Simulation summary

* β-CuCNS in R3m, -1.6% uniaxial strain along [11-20]: HSE06 hybrid DFT mean atomic volume 18 Å3/atom; vs experiment: unstrained CuCNS (Pbca): volume = 16.53 Å³/atom (diffraction)